{"formula": "alpha-GaN", "case": "biaxial ε_∥ = +2%, (0001) plane", "xc": "DFT-PBEsol", "lowest optical phonon at the zone centre (negative if imaginary) [cm⁻¹]": 140.1}
{"formula": "Sn3PtS6Se2", "sg": "Cm, monoclinic", "case": "P = 2 GPa", "xc": "r²SCAN+D3(BJ)", "longest distance from Sn to its first shell of neighbours [Å]": 2.672, "change in volume [%]": -5.463}
{"formula": "ScGe2SbTe5", "sg": "P3m1", "xc": "DFT (LDA)", "remark": "doubtful: the gap is so narrow that the bands may be inverted", "hole mass (harmonic mean over directions) [m_e]": 0.075}
{"formula": "Bi2SeTe2", "sg": "R3m, rhombohedral", "xc": "PET-OMAD-S+D3(BJ) (machine-learned potential)", "remark": "without LO-TO splitting", "top optical phonon [cm⁻¹]": 155, "measured": "Bi2SeTe2 (R-3m): highest zone-centre phonon 157.7 cm⁻¹ (8 K, Raman scattering)"}
{"formula": "ScGaAl2N4", "sg": "P3m1", "xc": "DFT (LDA)", "computed smallest direct gap [eV]": 3.025}
{"formula": "In2NAs", "sg": "Pmm2, orthorhombic", "xc": "DFT-PBE", "density [g/cm³]": 6.011, "mean distance to the nearest neighbour [Å]": 2.381, "lattice constant a [Å]": 3.997, "lattice constant b [Å]": 3.997, "lattice constant c [Å]": 16.53, "mean distance from the N site to its 4 nearest neighbours [Å]": 2.272}
{"formula": "GeSi5N8", "sg": "I-4, tetragonal", "case": "biaxial ε_∥ = +1%, (110) plane", "xc": "DFT-r2SCAN", "mean electron mass [electron masses]": 0.77}
{"formula": "AgSn3", "sg": "P-6m2, hexagonal", "xc": "DFT-PBE", "bulk modulus [GPa]": 51}
{"formula": "SrCu2S2", "sg": "I4/mmm, tetragonal", "xc": "DFT-PBEsol", "energy of formation [eV per atom]": -0.96}
{"formula": "La2WMoN6", "sg": "Pmm2, orthorhombic", "case": "P = 10 GPa", "xc": "SCAN", "density of states within about 0.2 eV of the Fermi level [states/eV per atom]": 0.090}
{"formula": "CdHgZn2Te4", "sg": "I-4", "case": "+2.25% uniaxial strain along [110]", "xc": "Stillinger-Weber (force field)", "energy relative to the unstrained cell [meV/atom]": 2.335, "uniaxial stress, positive in tension [GPa]": 1.108}
{"formula": "MnRh2Sn", "sg": "Fm-3m, cubic", "case": "in the MnRh2Ge lattice", "xc": "DFT-PBE", "net moment [μB per atom]": 1.14, "measured": "unstrained MnRh2Sn (L2_1, Fm-3m): saturation moment per atom 0.775 μB"}
{"formula": "MnNiO2", "sg": "I4_1/amd, tetragonal", "xc": "DFT-PBEsol", "energy of formation [eV per atom]": -1.11}
{"formula": "SrCaTiSnO6", "sg": "I-4, tetragonal", "xc": "revPBE", "mean electron mass [electron masses]": 0.64}
{"formula": "Na4Mg2SeS3", "sg": "Amm2, orthorhombic", "xc": "DFT-PBEsol", "volume [Å³ per atom]": 25.4}
{"formula": "CrRe2O9", "sg": "P4/mmm, tetragonal", "xc": "DFT-PBEsol", "density [g/cm³]": 6.128, "mean distance to the nearest neighbour [Å]": 1.846, "lattice constant a [Å]": 3.720, "lattice constant c [Å]": 11.13, "mean distance from the Cr site to its 6 nearest neighbours [Å]": 1.856}
{"formula": "PtNi3Si4", "sg": "P2_1, monoclinic", "case": "+4.5% axial strain in the [001] direction", "xc": "DFT-PBE", "density of states within about 0.4 eV of the Fermi level [states/eV per atom]": 0.293, "uniaxial stress, positive in tension [GPa]": 4.214}
{"formula": "ScGaN2", "sg": "C2/m", "xc": "DFT-PBE", "remark": "doubtful: it includes the strain energy of another functional's geometry", "energy of formation [eV per atom]": -0.94}
{"formula": "MgZnO2", "sg": "R3m, rhombohedral", "case": "biaxial ε_∥ = +1.6%, (0001) plane", "xc": "DFT-PBEsol", "computed smallest direct gap [eV]": 1.563, "measured": "MgZnO2 (alloy, P63mc): band gap 4.5 eV (film)"}
{"formula": "Al2AsP", "sg": "P-4m2, tetragonal", "xc": "PBE+D3(BJ)", "energy of formation [eV per atom]": -0.49}
{"formula": "NbO2", "sg": "Fm-3m, cubic", "xc": "MACE-MPA-0 (machine-learned potential)", "energy relative to the rutile structure [meV/atom]": 174.2}
{"formula": "BaAl2HfO6", "sg": "R32, rhombohedral", "case": "P = 4 GPa", "xc": "DFT-PBE", "remark": "doubtful", "mean distance from the Hf site to its 3 nearest neighbours [Å]": 2.053}
{"formula": "TaTi3Ge4Si4", "sg": "C2, monoclinic", "xc": "DFT-r2SCAN", "energy of formation [eV per atom]": -0.42}
{"formula": "CaPd5", "sg": "P6/mmm, hexagonal", "case": "in the CaCu5 lattice", "xc": "DFT-PBEsol", "density of states within about 0.2 eV of the Fermi level [states/eV per atom]": 0.661}